DFT results

LDA predicts that L12 MnNi3 (under uniaxial strain of +2% in the [001] direction) (remark: without LO-TO splitting) has an ω_max(Γ) of 306 cm⁻¹.
SevenNet-0 (machine-learned potential) gives NbRh2 in Cmcm (remark: without LO-TO splitting) an ω_max(Γ) of 198 cm⁻¹.
HSE06 gives CdSbP in C2 (uniaxial [100] strain of +1.5%, laterally clamped) (remark: without LO-TO splitting) an ω_max(Γ) of 435 cm⁻¹.
HSE06 predicts that Rh3Ga2Al in P4/mmm (remark: without LO-TO splitting) has an ω_max(Γ) of 358 cm⁻¹.
r2SCAN+D3(BJ) gives TaNbSb2O10 in Amm2 (remark: without LO-TO splitting) an ω_max(Γ) of 988 cm⁻¹.
r2SCAN predicts that CsKIn2O2 in Cm (sheared by +3.6% between the [001] and [010] axes) (remark: without LO-TO splitting) has an ω_max(Γ) of 399 cm⁻¹.
PET-OMat-S (machine-learned potential) predicts that ScInN2 in P3m1 (remark: without LO-TO splitting) has an ω_max(Γ) of 557 cm⁻¹.
rVV10 predicts that CaFe2I6 in C2/m (remark: doubtful: the run may have ended in a false, metastable or unconverged electronic or spin state; without LO-TO splitting) has an ω_max(Γ) of 206 cm⁻¹.
PBEsol gives LiLa2NbO6 in P21/c (biaxially strained by +1% in the (001) plane) (remark: without LO-TO splitting) an ω_max(Γ) of 700 cm⁻¹.
PET-OMat-S (machine-learned potential) predicts that L12 TaRh3 (sheared by +2.25% between the [110] and [001] axes) (remark: without LO-TO splitting) has an ω_max(Γ) of 230 cm⁻¹.
PET-OMat-S (machine-learned potential) predicts that Lu6AlGaN2 in Fm-3m (same cell size and shape as Sc6AlGaN2) (remark: without LO-TO splitting) has an ω_max(Γ) of 570 cm⁻¹.
PBEsol predicts that ScZrNi2 in P4/mmm (remark: without LO-TO splitting) has an ω_max(Γ) of 264 cm⁻¹.
PBEsol predicts that Ta5V in Cmmm (+0.75% biaxial strain in the (010) plane) (remark: without LO-TO splitting) has an ω_max(Γ) of 215 cm⁻¹.
LDA gives delafossite CuAlO2 in R-3m (remark: without LO-TO splitting) an ω_max(Γ) of 777 cm⁻¹. When it is measured, the highest zone-centre phonon is 767 cm⁻¹ (delafossite, powder, Raman spectroscopy).
PBEsol gives CsAsN2 in Fd-3m (remark: doubtful: two programs disagree under PBEsol; without LO-TO splitting) an ω_max(Γ) of 1094 cm⁻¹.
PET-MAD-S 1.6 (machine-learned potential) predicts that Ca3MgAg2 in P4/mmm (remark: without LO-TO splitting) has an ω_max(Γ) of 207 cm⁻¹.
r2SCAN predicts that La6LuScO2 in Fm-3m (remark: without LO-TO splitting) has an ω_max(Γ) of 307 cm⁻¹.
GFN1-xTB (tight binding) gives In4As3Sb in R3m (remark: without LO-TO splitting) an ω_max(Γ) of 228 cm⁻¹.
r2SCAN gives monoclinic Ba2BiSbO6 (under uniaxial strain of +3% in the [100] direction) (remark: without LO-TO splitting) an ω_max(Γ) of 677 cm⁻¹.
BEEF-vdW predicts that zirconium ditelluride in R-3m (biaxially strained by -1% in the (0001) plane) (remark: without LO-TO splitting) has an ω_max(Γ) of 207 cm⁻¹.
rev-vdW-DF2 gives sodium hydrogen selenide in Amm2 (remark: without LO-TO splitting) an ω_max(Γ) of 2220 cm⁻¹.
MACE-MPA-0 (machine-learned potential) gives VRu2 in Immm (remark: without LO-TO splitting) an ω_max(Γ) of 184 cm⁻¹.
PBEsol predicts that Cs2Mg2PBi in P4mm (remark: without LO-TO splitting) has an ω_max(Γ) of 280 cm⁻¹.
MACE-MPA-0 (machine-learned potential) gives Mg4SnSiO8 in I-4 (remark: without LO-TO splitting) an ω_max(Γ) of 818 cm⁻¹.
r2SCAN predicts that Cu2ZnGa2Se5 in Cm (remark: without LO-TO splitting) has an ω_max(Γ) of 267 cm⁻¹.
r2SCAN+rVV10 predicts that tin diselenide in R-3m (3 GPa) (remark: without LO-TO splitting) has an ω_max(Γ) of 258 cm⁻¹.
PET-MAD-S 1.6+D3(BJ) (machine-learned potential) gives AgRhSe2 in R3m (remark: without LO-TO splitting) an ω_max(Γ) of 252 cm⁻¹.
MACE-MPA-0 (machine-learned potential) gives TaFeRh2 in P4/mmm (same cell size and shape as TaRuRh2) (remark: without LO-TO splitting) an ω_max(Γ) of 189 cm⁻¹.
SevenNet-0 (machine-learned potential) gives PtNiAl2 in I-4m2 (remark: without LO-TO splitting) an ω_max(Γ) of 305 cm⁻¹.
PET-OMat-S (machine-learned potential) predicts that Ba2Zn2SiPb in P-6m2 (+1.5% shear strain between [1-100] and [11-20]) (remark: without LO-TO splitting) has an ω_max(Γ) of 207 cm⁻¹.
r2SCAN predicts that barium hexafluoronickelate(IV) in R-3m (under uniaxial strain of +1% in the [1-100] direction) (remark: without LO-TO splitting) has an ω_max(Γ) of 633 cm⁻¹.
GFN1-xTB (tight binding) predicts that rhombohedral Bi2Te3 in R-3m (+3% uniaxial strain along [11-20], other dimensions held) (remark: without LO-TO splitting) has an ω_max(Γ) of 171 cm⁻¹. In experiments on unstrained Bi2Te3 (tetradymite, R-3m), the highest zone-centre phonon is 134 cm⁻¹ (Raman spectroscopy).